We ran r2SCAN on Cu9Ge [P-1] and found that its theoretical density is 9.07 g/cm^3, its energy above the lowest-energy combination of other phases is 6 meV per atom and its density of states at the Fermi energy is 0.29 per eV per atom. We ran r2SCAN on Sr4Mg3 [I4/mmm] and found that its theoretical density is 2.51 g/cm^3, its energy above the lowest-energy combination of other phases is 62 meV per atom, its cohesive energy is 1.77 eV per atom and its density of states at the Fermi energy is 0.90 per eV per atom. We ran r2SCAN+rVV10 on NaBi2InSe4 [R-3m] and found that its shear modulus G is 23 GPa and its Young's modulus E is 59 GPa. When TiPd2Zn [Fm-3m] is calculated with PBEsol, the shear modulus G is 33 GPa and the Young's modulus E is 93 GPa. When Mg3Co2Ru [Fd-3m] (double counting: fixed, bands: r2scan, kelvin: 600) is calculated with r2SCAN+DMFT at 600 K with a fixed double counting, paramagnetic, the band gap of the paramagnetic state from DMFT is 0.0 eV, the mass renormalisation factor within DMFT is 1.50, the DMFT Sommerfeld coefficient per mole of formula units is 24.7 mJ/(mol K²), the maximum single-axis long-lived local moment of the paramagnetic phase from DMFT is 0.36 Bohr magnetons and the largest equal-time local moment along one axis in DMFT is 1.44 Bohr magnetons. When Cr6Pt [R-3] is calculated with r2SCAN, the maximum local magnetic moment is 2.84 Bohr magnetons, the magnetic polarization J is 0.00 T, the abs((N_↑ − N_↓)/(N_↑ + N_↓)) at E_F is 0.00 % and the energy of the lowest non-ferromagnetic order relative to the ferromagnetic state is -373 meV per magnetic atom. We ran HSE06 on SbB2O3F3 [C2] and found that its calculated bandgap is 6.28 eV. We ran r2SCAN on ZnSc3HfNb5N10 [C2221] and found that its net magnetization is 0.00 Bohr magnetons per atom. When Sr5Ru3 [P-3] is calculated with r2SCAN (remark: the magnetic order is undecided), the net magnetization is 0.07 Bohr magnetons per atom. When Ge3SiTe5 [P-3] is calculated with r2SCAN, the theoretical density is 5.47 g/cm^3, the energy above the lowest-energy combination of other phases is 10 meV per atom, the cohesive energy is 3.14 eV per atom and the density of states at the Fermi energy is 0.20 per eV per atom. When monoclinic Cu2SiS3 is calculated with HSE06, the calculated minimum direct band gap is 2.46 eV. In experiments on it, the band gap is 2.56 eV (powder). We ran r2SCAN on Nb2V4InSn [P4/mmm] and found that its shear modulus G is 64 GPa and its Young's modulus E is 167 GPa. When BaCo2RuO5 [P1] is calculated with r2SCAN+U, the E_form is -1.69 eV per atom. We ran r2SCAN on InTiO [P-1] and found that its atomic volume is 15.1 Å³ per atom. When Ba4Mo2ReO12 [R-3m] is calculated with r2SCAN+U, the E_form is -2.63 eV per atom. When K4Ti5(CN2)10 [C2/m] is calculated with r2SCAN, the atomic volume is 12.9 Å³ per atom. We ran PBEsol+DMFT at 600 K with a fixed double counting, paramagnetic on Co19NiAl15 [I4] (double counting: fixed, bands: pbesol, kelvin: 600) and found that its band gap of the paramagnetic state from DMFT is 0.0 eV, its mass renormalisation factor within DMFT is 2.21, its DMFT Sommerfeld coefficient per mole of formula units is 204.7 mJ/(mol K²), its maximum single-axis long-lived local moment of the paramagnetic phase from DMFT is 0.75 Bohr magnetons and its largest equal-time local moment along one axis in DMFT is 1.53 Bohr magnetons. When AlMoO3 [R-3] is calculated with r2SCAN+U, the shear modulus G is 111 GPa and the Young's modulus E is 287 GPa. We ran r2SCAN+U on CoFe3V2O10 [P1] and found that its shear modulus G is 82 GPa and its Young's modulus E is 214 GPa. We ran r2SCAN+U on Cu3HgMnSbO6 [P1] and found that its atomic volume is 13.4 Å³ per atom. We ran the RPA on a reaction (on r2SCAN's orbitals) on Nb5MoSb2 [I4/mcm] and found that its RPA energy released on H2 uptake is 0.89 eV per molecule. We ran r2SCAN+U on the (001) surface of ZnMn4O5 [I4/m] and found that its E_surf is 0.79 J/m^2. We ran r2SCAN on Ba2Au [P4/nmm] and found that its atomic volume is 48.5 Å³ per atom. We ran r2SCAN+rVV10 on Cs2TlIn2 [I4/mmm] and found that its E_form is -0.30 eV per atom. We ran r2SCAN+U on SrMn(CO3)2 [P-1] and found that its atomic volume is 12.0 Å³ per atom. When the (11-20) Ti3MoFe8 surface [R3m] is calculated with r2SCAN, the E_surf is 2.61 J/m^2. When A15 Nb3Ge [Pm-3n] (no spin) is calculated with r2SCAN, the theoretical density is 8.56 g/cm^3, the cohesive energy is 6.13 eV per atom and the density of states at the Fermi energy is 1.603 per eV per atom. Experimentally, Nb3Ge (β-W type, Pm-3n) has a density of 8.47 g/cm³ (X-ray density). When Cu6ZnSn [P-1] is calculated with r2SCAN, the atomic volume is 14.2 Å³ per atom. When Cu3NbTe4 [P-42m] is calculated with r2SCAN+rVV10, the net magnetization is 0.00 Bohr magnetons per atom. We ran r2SCAN+rVV10 on the (10-12) ScZrS2 surface [P6_3/mmc] and found that its WF is 3.33 eV. We ran r2SCAN on V2AuGe [P1] and found that its atomic volume is 15.2 Å³ per atom. When Ca3IrO5 [Amm2] is calculated with r2SCAN (remark: the magnetic order is undecided), the net magnetization is 0.06 Bohr magnetons per atom.